Calculated properties

formula; space group; case; theory; remark; cell volume per atom [Å³ per atom]; experiment
Cu3Ga3SiSe8; P-4; -; PET-OMAD-S (machine-learned potential); -; 21.9; -
HfTaMg2; P4/mmm; -; PET-OMat-S (machine-learned potential); -; 20.1; -
trigonal ScGa₄AlSb₆; P3m1; -; HISS+SOC; -; 29.6; -
tetragonal YAu₂In₂; I4/mmm; -; DFT-PBEsol; -; 22.2; -
tetragonal B₂CSe; I4̄2d; -; PET-OMAD-S (machine-learned potential); -; 9.7; -
tetragonal MgZrZn; P4/nmm; -; HSEsol; -; 19.3; -
VNbGe4; C2/m; -; DFT-PBEsol; -; 15.2; -
tetragonal YMn₂Ga₂C; P4/mmm; -; DFT-PBEsol; -; 13.6; -
magnesiocoulsonite (MgV₂O₄); -; +1.6% uniaxial deformation along [001]; SevenNet-0 (machine-learned potential); not the ground state; 11.2; unstrained MgV2O4 (Fd-3m): volume 10.66 Å³/atom (diffraction)
trigonal In₂AlN₂Sb; P3m1; -; PET-OMat-S (machine-learned potential); -; 19.4; -
BaMgC2N4; P2/m; -; PET-OMAD-S (machine-learned potential); -; 14.7; -
cubic NaMgSb; F4̄3m; -; rSCAN; -; 27.9; NaMgSb (P4/nmm): volume 27.57 Å³/atom (diffraction)
tetragonal SnO₂; I4̄; -; DFT-PBEsol; -; 23.9; SnO2 (P42/mnm): volume 11.92 Å³/atom (diffraction)
orthorhombic LaNiSi; Fdd2; -; DFT-HSE06; -; 20.3; -
tetragonal Rb₂HgGeSe₄; I4̄2m; -; r2SCAN+SOC; -; 30.1; -
Tl2ZrCl4IBr; Cm; +1.5% biaxial strain in the (001) plane; PET-OMat-S (machine-learned potential); -; 35.7; -
rhombohedral La₂Rh; R3̄m; -; DFT-r2SCAN; -; 32.2; -
triclinic Co₄As₂P₂SeS₃; P1; -; PET-OMat-S (machine-learned potential); -; 14.2; -
rhombohedral TiVO₃; R3c; -; DFT-PBEsol; "not the ground state; doubtful"; 9.8; -
orthorhombic In₂BAs₂Sb; Imm2; -; WC; -; 24.2; -
Hg3Se2Te; Imm2; -; AM05; -; 31.1; -
cubic In₂Ge₂O₇; -; -; DFT-HSE06; -; 10.4; In2Ge2O7 (C2/m): volume 12.54 Å³/atom (diffraction)
trigonal Sr₂CaO₃; P3̄m1; -; PET-OMAD-S (machine-learned potential); -; 15.7; -
SrPb5Se6; C2/m; -; PET-OMat-S (machine-learned potential); -; 30.3; -